Calculated properties

rutile tin dioxide (P42/mnm), -1.5% uniaxial strain along [100] by GGA-PBEsol (remark: without LO-TO splitting) => top optical phonon 740 cm-1; vs expt.: unstrained SnO2 (P42/mnm): highest zone-centre phonon = 781 cm⁻¹ (Raman)
Mn2NiGaN (manganese nickel gallium nitride) (P4/mmm) by r²SCAN => density of states within about 0.2 eV of the Fermi level 0.635 states/eV per atom, spin polarisation near the Fermi level -17.37 %, largest spin moment on one atom 2.843 μB
GdB3O6 (C2/c) by GGA-PBEsol => volume 9.7 Å³/atom; vs expt.: volume = 9.81 Å³/atom (diffraction)
BaAl2SnO6 (barium aluminum tin oxide) (Imm2) by GGA-PBE => density 5.879 g/cm³, mean distance to the nearest neighbour 2.002 Å, lattice constant a 5.615 Å, lattice constant b 7.652 Å, lattice constant c 5.338 Å, mean distance from the Sn site to its 5 nearest neighbours 2.142 Å
beta-silicon carbide, -1% uniaxial strain along [001] by MEAM (force field) => volume 10.3 Å³/atom; vs expt.: unstrained SiC (F-43m): volume = 10.35 Å³/atom (diffraction)
CoAgCu (P3m1), -4.5% biaxial strain in the (0001) plane, other dimensions held by GGA-PBEsol (remark: doubtful) => mean in-plane stress, positive in tension -25.52 GPa
TiWN2 (titanium tungsten nitride) (P-6m2), at 4 GPa by rSCAN => mean Fermi velocity 2.304 10⁵ m/s
PbGeSi2O8 (Pm) by GGA-PBEsol (remark: doubtful: it includes the strain energy of another functional's geometry) => energy of formation -1.90 eV/atom
ordered Ga0.5Al0.5P0.25As0.75 (Cm), -1% uniaxial strain along [100] by PBE+D4 => calculated band gap 1.00 eV
PdNiTe4 (palladium nickel telluride) (P2/m), +1.5% shear strain between [010] and [100] by PBE+D3(BJ) => density of states within about 0.2 eV of the Fermi level 0.485 states/eV per atom, energy relative to the unstrained cell 0.596 meV/atom, shear stress 0.546 GPa
Ca2TiSnO6 (P4/mmm) by GGA-PBEsol => calculated band gap 2.92 eV
omega-phase zirconium by r²SCAN => elastic Debye temperature 325.5 K; vs expt.: Debye temperature = 306.1 K (polycrystal, from elastic constants, from ultrasonic speeds at about 7-11 GPa)